clinopyroxene LiCrGe₂O₆ (#14) was studied in MS2, where its lattice constant a equals 9.546 Å, its lattice constant b equals 8.726 Å, its lattice constant c equals 5.343 Å and its cell angle β equals 102.99 degrees. In experiments on it, a = 9.792, b = 8.715, c = 5.335 Å (monoclinic pyroxene, low-temperature, 2 K, neutron powder diffraction, on the paper's own axes). Within r2SCAN+D3, double perovskite Cs₂TlAgBr₆ is found to have a volume of 34.0 Å³ per atom.